Simulation summary

NiPt intermetallic (space group #166), (11-20) slab, 6.7-Å-thick slab by LDA -> density of states within about 0.2 eV of the Fermi energy 1.778 states/eV per atom, near-EF spin polarization -44.84 %, largest atomic spin magnetic moment 0.767 Bohr magnetons
Ba2ZnO3 (barium zinc oxide) (space group #15), (001) slab, 12.4-Å-thick slab by LDA -> E_vac − E_CBM 1.31 eV
NbTiSrBaO6 (space group #216) by r²SCAN -> density of states within about 0.4 eV of the Fermi energy 0.209 states/eV per atom
SiO2, (001) film, about 9 Å thick, with Se for the outermost O by HSE06@PBE -> calculated band gap 3.53 eV
ordered Hf0.5Ti0.5N (space group #123), Vac(N) (q = 0) center (next to 4 Hf and 2 Ti), 32-atom host supercell by GGA-PBE -> density of states within about 0.4 eV of the Fermi energy 0.437 states/eV per atom
1T-HfSe2 (space group P-3m1) by PET-OMat-S+D3(BJ) (machine-learned potential) -> bulk modulus B0 40 GPa
molybdenum diselenide (space group #194), Fe(Mo) center, -3% (0001) epitaxial strain, dopant fraction 1/8 by PBE+D3(BJ) -> largest atomic spin magnetic moment 1.776 Bohr magnetons
ordered Mg0.5Zn0.5O (space group #156), H(i) (q = 0) center, 36-atom supercell, elemental reference states by GGA-PBE -> E_form 1.57 eV
CdZrSb2 (cadmium zirconium antimonide) (space group #156), Cu(Cd) center, 16.7% Cu doping by GGA-PBE -> unit-cell parameter a 4.754 angstrom, c 6.057 angstrom, average distance from the impurity site to the 4 nearest atoms 2.713 angstrom, change in cell volume per atom -2.668 %
Ba2SrWO6 (barium strontium tungsten oxide) (space group #148), W(Ba) (q = 0) center, 30-atom supercell, elemental reference states by r²SCAN -> E_form 6.93 eV
sodium hydride (001) (space group #225), 12.0-Å-thick slab by WC -> valence band maximum below the vacuum level 4.13 eV
hexagonal Na3Sb (space group P63/mmc), (0001) surface, 14.3 Å film by HSE06@PBE -> calculated band gap 1.08 eV [expt.: Na3Sb (hexagonal, Na3As type, P63/mmc): band gap 1.1 eV (n-type)]
CuAuSn, (001) film, about 13 Å thick, with Sb for the outermost Sn by GGA-PBEsol -> electron work function 4.73 eV
IrCo2 intermetallic (space group #15) by GGA-PBE -> net magnetic moment μ 1.15 Bohr magnetons per atom
ordered NiGe0.5Si0.5 (010) (space group #11), 3.4-Å-thick slab by r²SCAN (remark: doubtful) -> density of states within about 0.2 eV of the Fermi energy 0.269 states/eV per atom
Ga2AlN3 (gallium aluminum nitride) (space group #44), (010) slab, 4.7-Å-thick slab by GGA-PBEsol -> valence band maximum below the vacuum level 5.42 eV
Mg2Cd2CaZnO6 (space group Cm) by rSCAN (remark: doubtful: it includes the strain energy of another functional's geometry) -> alloy formation enthalpy from the Cm parent compounds MgCdZnO3 and MgCdCaO3 18.91 meV/atom
fergusonite YNbO4 (space group C2/c) by r2SCAN+D3(BJ)-ATM (remark: doubtful) -> average electron effective mass 1.62 m₀
molybdenum diphosphide (100) (space group #12), 14.9-Å-thick slab by LDA -> density of states within about 0.2 eV of the Fermi energy 0.340 states/eV per atom
cadmium aluminum selenide (space group #5) by r²SCAN -> average electron effective mass 0.21 m₀
CdZn, (11-20) film, about 9 Å thick, with Mg for the outermost Cd by GGA-PBE (remark: doubtful) -> density of states within about 0.2 eV of the Fermi energy 0.461 states/eV per atom
Pd4ZnAl (space group Pmn21) by PET-MAD-S 1.6 (machine-learned potential) -> bulk modulus B0 151 GPa
TiTaAl2 intermetallic (space group #47), (110) slab, 6.9-Å-thick slab by r²SCAN (remark: doubtful: it includes the strain energy of another functional's geometry) -> γ_surf 1.97 J/m2
ordered ZrIn1.5Al1.5 (space group #115), In(Al) (q = 0) center (next to 4 Al, 4 In and 4 Zr), 32-atom host supercell by GGA-PBE -> density of states within about 0.4 eV of the Fermi energy 0.485 states/eV per atom
Bi3Sb3Se3TeS5, atomically thin sheet by GGA-PBEsol (remark: doubtful: the cell and its end members may not have kept one structure) -> alloy formation energy referenced to the corresponding BiSbSeTe2 and BiSbSeS2 sheets -1.634 meV/atom
YAl2N3 (yttrium aluminum nitride) (space group #36) by HSEsol -> calculated maximum bandgap in the neighbourhood of the Fermi energy 3.394 eV, calculated ε(lowest unoccupied) − ε(highest occupied) 3.394 eV
Na2Li intermetallic (space group #63) by r²SCAN -> density of states within about 0.4 eV of the Fermi energy 0.454 states/eV per atom, alloy formation energy referenced to the P63/mmc phases of sodium and lithium 37.75 meV/atom
MnP-type PdGe (space group Pnma), (100) surface, 11.4 Å film by GGA-PBEsol -> electron work function 4.70 eV
c-silicon, O(i) (q = 0) center, 32-atom supercell, elemental reference states by GGA-PBEsol (remark: doubtful) -> E_form -2.40 eV
ScYSi2O7 (space group #5), Fe(Si) center, 1/6 substitution by GGA-PBE -> unit-cell parameter a 6.769 angstrom, unit cell dimension b 8.772 angstrom, c 4.776 angstrom, average distance from the impurity site to the 4 nearest atoms 1.785 angstrom, change in cell volume per atom 1.260 %
RuSeTe (100) (space group #31), 5.9-Å-thick slab by r²SCAN -> electron work function 4.88 eV
monoclinic hafnia (space group #14) by MACE-MPA-0 (machine-learned potential) -> V/N 11.8 Å³ per atom [expt.: volume 11.53 Å³/atom (diffraction)]